DFT results

Formula; Symmetry; Case; Functional; Volume [Å³ per atom]; lab value
Ta2LuYO8; C2; +2% uniaxial strain along [010]; MACE-MPA-0 (machine-learned potential); 12.5; -
WTiS4; Imma; at 5 GPa; DFT (r2SCAN); 17.5; -
WAlN2; R-3m; -; PET-MAD-S 1.6 (machine-learned potential); 9.1; -
diamond cubic Pb; -; -; DFT (PBEsol); 41.1; Pb (Fm-3m): volume 30.32 Å³/atom (diffraction)
TaAs; Fm-3m; -; MACE-MPA-0 (machine-learned potential); 17.9; -
BiBa2SbO6; Fm-3m; +1.2% biaxial strain in the (001) plane; PBEsol+D3; 16.1; unstrained BiBa2SbO6 (Fm-3m): volume 15.79 Å³/atom (diffraction)
Ca2ZrTiO6; I4/m; -; DFT (PBE); 12.4; -
ordered Ba0.5Sr0.5Mg2Sb2; P-3m1; -; DFT (PBE); 31.9; -
full-Heusler Co2ZrGa; Fm-3m; -; DFT (r2SCAN); 13.7; -
IrRuO4; Cmmm; -0.75% biaxial strain in the (100) plane; DFT (PBEsol); 10.3; -
Co3Rh; Cmmm; +0.8% biaxial strain in the (010) plane; DFT (PBE); 12.0; -
ordered Zr0.5Ti0.5N; P4/mmm; -; PET-OMat-S (machine-learned potential); 11.0; -
hexagonal CdS; -; -; revPBE+D3(BJ); 25.0; volume 25.12 Å³/atom (diffraction)
WHf3C4; Pm-3m; -; DFT (PBE); 11.9; -
ordered GeS0.25Se0.5Te0.25; Cm; -; DFT (PBE); 25.2; -
ordered Mg0.375Zn0.625S; Pm; +2% biaxial strain in the (100) plane; DFT (r2SCAN); 21.1; -
PbSiGe2; P1; P1 order with 58% unlike pairs; DFT (r2SCAN); 26.0; -
ordered Si0.5Ge0.5; P3m1; +3.6% uniaxial strain along [11-20]; DFT (PBEsol); 21.8; -
AlCaLiF6 (LiCAF); -; -; PET-OMAD-S (machine-learned potential); 11.6; volume 11.63 Å³/atom (diffraction)
CsCl; Pm-3m; -1.5% biaxial strain in the (110) plane; PET-OMAD-S (machine-learned potential); 32.9; unstrained CsCl (Pm-3m): volume 35.04 Å³/atom (diffraction)
SnSiO3; Pm-3m; -; DFT (PBEsol); 10.0; -
Al6Cu2Mo2Ta; Cm; -0.8% biaxial strain in the (001) plane; DFT (PBE); 14.9; -
NiRuGe2; P21; -0.8% biaxial strain in the (010) plane; DFT (PBEsol); 13.1; -
YZr2Ni3Al3; Ima2; -; DFT (PBE); 16.8; -